Task: estimate the r2SCAN result for WReAl (P4mm).
Answer: average volume per atom 14.9 Å³ per atom

Task: estimate the r2SCAN+rVV10 result for ScOCl (Pmmn).
Answer: average volume per atom 18.4 Å³ per atom

Q: What does r2SCAN give for Na6TiSi2O9 (Cmc21)?
A: The average volume per atom is 13.2 Å³ per atom.

Q: What does r2SCAN give for NaLaS2 (R-3m)?
A: The average volume per atom is 25.6 Å³ per atom.

Q: What does r2SCAN give for potassium bismuthate (Cmcm)?
A: The average volume per atom is 15.2 Å³ per atom.

Task: estimate the r2SCAN+rVV10 result for Li5Ir2PdPt2 (P-6m2).
Answer: average volume per atom 13.3 Å³ per atom

Q: What does r2SCAN give for NaAuSe (Pmma)?
A: The average volume per atom is 26.0 Å³ per atom.

Task: estimate the r2SCAN result for Mn8Al3B6 (Cmmm) (ISPIN = 1).
Answer: average volume per atom 9.1 Å³ per atom

Task: estimate the PBE result for LiIrAuIn4 (P4/mmm).
Answer: average volume per atom 20.6 Å³ per atom

Task: estimate the r2SCAN result for ErRu2P2 (I4/mmm).
Answer: average volume per atom 15.3 Å³ per atom

Task: estimate the r2SCAN result for Li2CuBe (F-43m).
Answer: average volume per atom 11.6 Å³ per atom

Q: What does r2SCAN give for NbCoP2 (Pnma)?
A: The average volume per atom is 13.5 Å³ per atom.

Task: estimate the r2SCAN result for Cs2Rb (P63/mmc).
Answer: average volume per atom 113.8 Å³ per atom

Task: estimate the r2SCAN result for Nb3Be2 (P4/mbm).
Answer: average volume per atom 14.2 Å³ per atom

Q: What does r2SCAN+rVV10 give for calcium zirconium borate (R-3c)?
A: The average volume per atom is 11.3 Å³ per atom.

Task: estimate the r2SCAN result for Mg5BeP4 (P-3m1).
Answer: average volume per atom 18.2 Å³ per atom

Q: What does r2SCAN give for Rb2BiH (Cmcm)?
A: The average volume per atom is 44.4 Å³ per atom.

Q: What does r2SCAN+rVV10 give for SrCa2MgSi2 (Pmc21)?
A: The average volume per atom is 26.1 Å³ per atom.

Q: What does r2SCAN give for Li4Cd5As5 (R3m)?
A: The average volume per atom is 21.7 Å³ per atom.

Q: What does HSE06 give for NaCa2AgSb2 (Pmc21)?
A: The average volume per atom is 26.8 Å³ per atom.

Q: What does r2SCAN give for lithium calcium germanate (I-42m)?
A: The average volume per atom is 10.8 Å³ per atom.
In experiments on Li2CaGeO4 (I-42m), the volume is 10.89 Å³/atom (diffraction).

Q: What does PBEsol give for Li3Au3Sn2 (P-4m2)?
A: The average volume per atom is 17.3 Å³ per atom.

Q: What does r2SCAN give for erbium niobate (Cmc21)?
A: The average volume per atom is 13.0 Å³ per atom.

Q: What does r2SCAN+rVV10 give for Ge2HI (P3m1)?
A: The average volume per atom is 25.0 Å³ per atom.

Task: estimate the r2SCAN result for SrZnPF (P4/nmm).
Answer: average volume per atom 18.1 Å³ per atom
Experiment gives it a volume of 18.31 Å³/atom (diffraction).

Task: estimate the r2SCAN result for TiMo2C2 (P-3m1).
Answer: average volume per atom 11.4 Å³ per atom

Q: What does r2SCAN give for ScRu2In (Fm-3m)?
A: The average volume per atom is 16.4 Å³ per atom.

Q: What does r2SCAN give for 2H-CuInO2 (P63/mmc)?
A: The average volume per atom is 13.7 Å³ per atom.
Measurements on CuInO2 (R-3m) find a volume of 13.60 Å³/atom (diffraction).

Task: estimate the r2SCAN result for YCd4O(BO3)3 (Cm).
Answer: average volume per atom 11.9 Å³ per atom
When it is measured, the volume is 11.94 Å³/atom (293 K, diffraction).

Q: What does PBEsol give for NbPb4Se2 (P3m1)?
A: The average volume per atom is 26.4 Å³ per atom.

Q: What does r2SCAN+rVV10 give for Ca3CrN3 (P63/m)?
A: The average volume per atom is 16.1 Å³ per atom.
In the lab, Ca3CrN3 (Cmcm) shows a volume of 15.72 Å³/atom (diffraction).

Q: What does r2SCAN give for K2UO4 (I4/mmm)?
A: The average volume per atom is 17.8 Å³ per atom.
Experiment gives it a volume of 17.62 Å³/atom (diffraction).